Computed values

According to SevenNet-l3i5 (machine-learned potential), rocksalt GaN in No. 225 has a volume per atom of 10 A^3/atom. Measurements on GaN (P63mc) find a volume of 11.52 Å³/atom (diffraction).

At the DFT (PBEsol) level, NiPtSi in No. 119 shows a density of states N(E) averaged over approximately EF ± 0.2 eV of 0.515 states/eV per atom and a mean Fermi speed of 5.541 10⁵ m/s.

According to DFT-LDA, NiCoFe in No. 44 has a mean Fermi speed of 2.059 10⁵ m/s and a largest on-site spin moment of 2.069 μ_B.

According to DFT (PBEsol), CuRu3 in No. 187 has a density of states N(E) averaged over approximately EF ± 0.2 eV of 0.751 states/eV per atom and a mean Fermi speed of 4.992 10⁵ m/s.

At the DFT (PBEsol) level, SnGeO4 in Pc shows an electron band mass of 0.46 m0.

At the SevenNet-0+D3(BJ) (machine-learned potential) level, Nb2Y5LaO14 in No. 12 (remark: doubtful: the cell and its end members may not have kept one structure) shows a formation energy referenced to the Cmcm phases of La3NbO7 and Y3NbO7 of -15.08 meV/atom.

At the DFT (PBEsol) level, WV2C3(10-10) in No. 190 (12.8 Å slab) shows a surface energy γ of 3.2 J/m2.

According to DFT (PBEsol), ZrPbO3 in No. 38 has a volume per atom of 14 A^3/atom. Experimentally, ZrPbO3 (Amm2) has a volume of 14.36 Å³/atom (diffraction).

At the DFT (PBE) level, PtW(001) in No. 51 (15.0 Å slab) shows a WF of 5.1 eV.

At the DFT (r2SCAN) level, ZrHfSi2O8 in No. 119 shows a lattice parameter a of 6.603 angstrom and a unit cell dimension c of 5.980 angstrom.

At the r2SCAN+rVV10 level, EuB6(110) in No. 221 (8.8 Å slab) (remark: doubtful) shows a density of states N(E) averaged over approximately EF ± 0.2 eV of 0.394 states/eV per atom and a DOS spin polarization near EF of 55.24 %.

At the DFT (PBE) level, SnSiO4 in No. 30 (remark: doubtful: it includes the strain energy of another functional's geometry) shows an E_form of -2.0 eV per atom.

At the MACE-MPA-0+D3(BJ) (machine-learned potential) level, Zn5MgO6 in No. 146 shows an E_form of -1.8 eV per atom.

At the DFT (PBEsol) level, NaCl-type GaAs shows a volume per atom of 19 A^3/atom. Measurements on GaAs (F-43m) find a volume of 22.59 Å³/atom (diffraction).

At the GLLB-SC level, the (100) surface of Cd3SeTe2 in Imm2 (4.5 Å film) shows a calculated minimum direct band gap of 3.398 eV.

At the rSCAN level, N substituting for O (site 1 of 5) in MgZn4O5 in Cm (1 in 15) shows a net spin magnetization integrated over the cell of 1 μ_B and a largest on-site spin moment of 0.372 μ_B.

According to GLLB-SC, a 2D sheet of GeTiO3 in No. 148 (layer count 2) has a directional harmonic mean hole mass ⟨1/mh*⟩⁻¹ of 0.754 m0.

According to DFT (PBE), TiSiCO6 in No. 3 has an E_form of -2.1 eV per atom.

According to HSE06+D3(BJ), B2AlAsSb2(11-20) in No. 156 (5.7 Å slab) (remark: doubtful: the run may have ended in a false, metastable or unconverged electronic or spin state) has a calculated VBM–CBM gap of 0.0 eV.

According to MACE-MPA-0 (machine-learned potential), Pd2GaSb in Pmn21 has a volume per atom of 18 A^3/atom.

According to DFT (PBEsol), SnCa2O4(010) in No. 55 (14.5 Å slab) has an EA of 2.4 eV.

At the DFT-LDA level, Rb3Ge3BrCl2I6 in No. 8 shows a directional harmonic mean hole mass ⟨1/mh*⟩⁻¹ of 0.051 m0.

At the DFT (PBEsol) level, O3-type CrNaS2(11-20) in No. 166 (3.5 Å slab) shows a net magnetization of 0.8 μB/atom.

At the DFT (r2SCAN) level, neutral In_Al in AlInO3 in No. 155 (40-atom supercell, referenced to the pure elements) (remark: doubtful: it includes the strain energy of another functional's geometry) shows a defect formation energy of 3.5 eV.